Relaxed structures from a DFT study of interstitial Na in BeO (P63mc)

They can include metastable forms and reference structures, such as a clean host or a free molecule. Learned potentials proposed many of the starting structures, and made any amorphous part.

A periodic cell (Be52NaO52, net moment 1 μB), relaxed in r2SCAN with forces of up to 0.31 eV/Å left:
105
Lattice="6.7271 6.991 0 -2.6908 9.3213 0 4.0363 2.3303 8.741" pbc="T T T"
Be 1.338 8.547 0.025
Be 2.686 10.903 0.006
Be 4.034 13.261 0.029
O -0.966 8.822 1.423
O 4.992 6.428 1.473
O 1.342 3.882 1.635
O 4.046 3.944 1.646
O 0.037 6.16 1.558
O 2.599 6.224 1.637
O 6.722 8.532 1.621
O 3.965 8.647 1.622
O 5.395 10.824 1.607
O 0.08 10.999 1.635
O 1.388 8.549 1.657
O 2.685 10.913 1.652
O 4.054 13.118 1.693
Be 5.479 12.32 1.958
Be 3.963 5.498 2.143
Be 5.224 7.861 2.101
Be -1.191 10.206 2.096
Be 2.715 3.171 2.172
Be 1.33 5.439 2.16
Be -0.108 7.756 2.191
Be 2.658 7.781 2.169
Be 1.36 10.094 2.165
Be 4 10.139 2.171
Be 6.741 10.07 2.153
Be 2.662 12.443 2.189
Na 4.031 15.606 2.301
Be 4.752 13.784 2.962
O 2.67 3.12 3.827
O 1.32 5.442 3.825
O 4.016 5.447 3.825
O 5.383 7.739 3.788
O 8.074 7.742 3.793
O 2.708 7.774 3.833
O 1.344 10.104 3.831
O 4.033 10.112 3.825
O 6.711 10.103 3.803
O 5.333 12.484 3.821
O 0.078 7.789 3.924
O 2.655 12.415 3.869
O 4.013 14.627 4.082
Be 6.724 8.538 4.328
Be 5.371 10.873 4.348
Be 1.327 3.893 4.353
Be 3.998 3.898 4.361
Be 2.675 6.227 4.357
Be 5.332 6.189 4.414
Be 4.039 8.54 4.351
Be 1.384 8.567 4.391
Be 0.003 10.879 4.357
Be 2.664 10.859 4.375
Be 6.759 13.238 4.399
Be 5.448 15.527 4.434
Be 3.897 13.107 4.6
O 4.023 3.905 5.997
O 2.677 6.229 6.011
O 5.365 6.224 6.03
O 4.04 8.549 5.991
O 1.36 8.574 6.049
O 6.721 8.553 5.972
O 9.41 8.559 6.005
O 2.679 10.885 6.021
O 5.384 10.894 5.985
O 8.055 10.89 5.993
O 6.714 13.218 6.034
O 5.392 15.548 6.045
O 4.024 13.175 6.126
Be 2.673 3.133 6.526
Be 4.021 5.451 6.55
Be 5.384 7.78 6.535
Be 8.06 7.784 6.539
Be 4.043 10.104 6.523
Be 6.72 10.104 6.534
Be 8.06 12.441 6.542
Be 2.689 7.786 6.552
Be 1.336 10.12 6.585
Be 2.649 12.434 6.581
Be 5.394 12.419 6.595
Be 4.036 14.778 6.575
Be 6.741 14.781 6.578
O 8.033 7.779 8.149
O 4.066 10.094 8.132
O 9.398 10.158 8.147
O 4.029 5.46 8.185
O 6.732 5.468 8.201
O 2.684 7.784 8.202
O 5.384 7.77 8.16
O 6.722 10.108 8.179
O 5.387 12.437 8.221
O 2.674 12.495 8.163
O 8.056 12.457 8.179
O 6.732 14.791 8.223
O 8.063 17.139 8.248
Be 4.022 3.9 8.705
Be 5.381 6.231 8.721
Be 4.059 8.561 8.677
Be 6.707 8.56 8.726
Be 9.333 8.605 8.7
Be 2.759 10.939 8.684
Be 8.042 10.907 8.709
Be 4.046 13.239 8.726
Be 9.408 13.2 8.688
Be 5.381 15.575 8.731
